First-principles data

ordered Mg0.5Cd0.25Hg0.25Te(010) surface (space group Cm, #8) (4.7 Å thick layer) was studied in HSE06@PBE, where its electron affinity equals 3.28 eV.
Within r2SCAN, Ga4P3N (space group P-43m, #215) is found to have a formation energy of -0.39 eV per atom.
The (110) surface of B2 PdAl (space group Pm-3m) (4.4 Å film) was studied in PBEsol, where its work function equals 4.89 eV.
LiCl (space group Immm) (under +1.5% of biaxial strain in the (110) plane) was studied in PBEsol, where its lattice constant a equals 3.554 Å, its lattice constant b equals 3.632 Å and its lattice constant c equals 5.137 Å.
The (0001) surface of α-quartz SiO2 (space group P3121) (9.1 Å film) was studied in LAK, where its computed smallest direct gap equals 4.285 eV. When bulk SiO2 (P42/mnm) is measured, the optical gap is 8.75 eV (single crystal, 290 K, optical absorption threshold).
MgMn6SnGe5 (space group P-6m2, #187) was studied in PET-OMat-S (machine-learned potential), where its bulk modulus equals 105 GPa.
ordered BiSbSe1.5Te1.5 (space group Cm, #8) was studied in PBE+D3, where its electron effective mass equals 0.14 electron masses.
Within PBEsol, the (010) surface of MgZn2SeTe2 (space group Imm2) (6.4 Å film) is found to have a mean distance to the nearest neighbour of 2.547 Å, a distance between the film's outermost nuclei of 4.758 Å and a shortest distance between two atoms of 2.441 Å.
Within r2SCAN+D3(BJ), a two-dimensional crystal of monoclinic indium monoselenide (thickness of 4 layers) is found to have a hole mass (harmonic mean over directions) of 0.942 m_e.
Within PBEsol, GeO2 (germania) (space group P63/mmc, #194) is found to have a highest zone-centre vibration of the computed cell of 1086 cm⁻¹.
La3ScCo4Te4 (space group P-43m, #215) was studied in PBE (remark: doubtful: the cell and its end members may not have kept one structure), where its energy of mixing from ScCoTe and LaCoTe in the F-43m structure equals 40.00 meV/atom.
Within r2SCAN+D3(BJ), a two-dimensional crystal of VSnS4 (space group C2/m, #12) (thickness of 2 layers) is found to have an ionization energy of 6.39 eV.